Computed values

## tetragonal K₂MgGeTe₄ in I4̄2m
HSE06 results
remark: without LO-TO splitting
highest Γ-point phonon frequency: 268 cm^-1

## trigonal TlMgScCl₆ in P312
PET-OMat-S (machine-learned potential) results
remark: without LO-TO splitting
highest Γ-point phonon frequency: 320 cm^-1

## 3R-MoSe₂, uniaxial [112̄0] strain of -3%
CHGNet 0.3.0+D3(BJ) (machine-learned potential) results
remark: without LO-TO splitting
highest Γ-point phonon frequency: 290 cm^-1
measured: MoSe2 (monolayer, P63/mmc): highest zone-centre phonon = 355.1 cm⁻¹ (monolayer, 4 K, near-resonant Raman)

## ZrTa2Rh9 in P-3m1, +1% uniaxial strain along [11-20]
r2SCAN results
remark: without LO-TO splitting
highest Γ-point phonon frequency: 249 cm^-1

## rhombohedral GaAlN₂ in R3̄m, uniaxial [112̄0] strain of +0.8%
PBEsol results
remark: without LO-TO splitting
highest Γ-point phonon frequency: 679 cm^-1

## MgCd4Se5 in R3m
HISS results
remark: without LO-TO splitting
highest Γ-point phonon frequency: 308 cm^-1

## BeTe in P42/mnm
LDA results
remark: without LO-TO splitting
highest Γ-point phonon frequency: 525 cm^-1
measured: BeTe (F-43m): highest zone-centre phonon = 461 cm⁻¹ (film, Raman scattering)

## Fr3CsBr4I4 in Amm2
r2SCAN results
remark: without LO-TO splitting
highest Γ-point phonon frequency: 187 cm^-1

## hexagonal ZnMoN₂ in P6₃/mmc, under biaxial strain of +0.75% in the (101̄0) plane
PET-MAD-S 1.6+D3(BJ) (machine-learned potential) results
remark: without LO-TO splitting
highest Γ-point phonon frequency: 747 cm^-1

## rock-salt CaO in Fm-3m, +1.6% uniaxial strain along [110]
r2SCAN results
remark: without LO-TO splitting
highest Γ-point phonon frequency: 293 cm^-1
measured: unstrained CaO (Fm-3m): highest zone-centre phonon = 311 cm⁻¹

## tetragonal HfSnO₄ in I4̄m2
PBEsol results
remark: without LO-TO splitting
highest Γ-point phonon frequency: 703 cm^-1

## Ba2Zn3Al in Cm
PET-MAD-S 1.6 (machine-learned potential) results
remark: without LO-TO splitting
highest Γ-point phonon frequency: 269 cm^-1

## rhombohedral Na₃AuC₄N₄ in R3c
PET-OMat-S (machine-learned potential) results
remark: without LO-TO splitting
highest Γ-point phonon frequency: 2121 cm^-1

## tetragonal ReNi₈ in I4/mmm
MACE-MPA-0 (machine-learned potential) results
remark: without LO-TO splitting
highest Γ-point phonon frequency: 263 cm^-1

## monoclinic In₂Al₂PSb₂As in C2
r2SCAN results
remark: without LO-TO splitting
highest Γ-point phonon frequency: 383 cm^-1

## tetragonal ZrSc₇Sn₄ in I4̄2m
r2SCAN results
remark: without LO-TO splitting
highest Γ-point phonon frequency: 268 cm^-1

## tetragonal La₂RuAgC in P4/mmm
SevenNet-0 (machine-learned potential) results
remark: without LO-TO splitting
highest Γ-point phonon frequency: 629 cm^-1

## orthorhombic VPdGeSi in Pmn2₁
r2SCAN results
remark: without LO-TO splitting
highest Γ-point phonon frequency: 382 cm^-1

## orthorhombic CaSO₄ in Pmn2₁
PBEsol results
remark: without LO-TO splitting
highest Γ-point phonon frequency: 1130 cm^-1
measured: CaSO4 (Cmcm): highest zone-centre phonon = 1160 cm⁻¹ (Raman)

## CaZnHgF6 in Imm2
r2SCAN results
remark: without LO-TO splitting
highest Γ-point phonon frequency: 412 cm^-1

## trigonal TiWVC₃ in P3m1, under biaxial strain of -0.5% in the (101̄0) plane
PET-OMAD-S (machine-learned potential) results
remark: without LO-TO splitting
highest Γ-point phonon frequency: 690 cm^-1

## RbKSc2S4 in P-6m2
PET-OMAD-S (machine-learned potential) results
remark: without LO-TO splitting
highest Γ-point phonon frequency: 366 cm^-1

## chalcopyrite AgAlS₂, under biaxial strain of -1.2% in the (110) plane
PBEsol results
remark: without LO-TO splitting
highest Γ-point phonon frequency: 443 cm^-1

## hexagonal ScAgGa in P6̄m2, uniaxial [11̄00] strain of +0.75%
PET-MAD-S 1.6 (machine-learned potential) results
remark: without LO-TO splitting
highest Γ-point phonon frequency: 205 cm^-1

## tetragonal RbCo₂P₂ in I4/mmm
PBEsol results
remark: without LO-TO splitting
highest Γ-point phonon frequency: 403 cm^-1

## Ba2AlNbO6 in Fm-3m, -2.4% uniaxial strain along [111]
PBEsol results
remark: without LO-TO splitting
highest Γ-point phonon frequency: 774 cm^-1

## orthorhombic Ti₃Cu₂NiGaAl₂ in Amm2
PBEsol results
remark: without LO-TO splitting
highest Γ-point phonon frequency: 343 cm^-1

## rhombohedral AlBN₂ in R3m, 6 GPa
PBEsol results
remark: without LO-TO splitting
highest Γ-point phonon frequency: 1044 cm^-1

## trigonal In₂Al₂AsSb₃ in P3m1
PBEsol+SOC results
remark: without LO-TO splitting
highest Γ-point phonon frequency: 341 cm^-1

## Al5PAs3Sb in Imm2
PBEsol results
remark: without LO-TO splitting
highest Γ-point phonon frequency: 413 cm^-1

## SiGe in R-3m, +3% biaxial strain in the (11-20) plane, other dimensions held
GFN1-xTB (tight binding) results
remark: without LO-TO splitting
highest Γ-point phonon frequency: 387 cm^-1
measured: Si0.5Ge0.5 (diamond-type random alloy, Fd-3m): highest zone-centre phonon = 490 cm⁻¹ (film, 300 K, Raman scattering)

## trigonal Sr₃Ag₂Mg₂P₄ in P3̄m1, under biaxial strain of -1% in the (101̄0) plane
PET-OMAD-S (machine-learned potential) results
remark: without LO-TO splitting
highest Γ-point phonon frequency: 328 cm^-1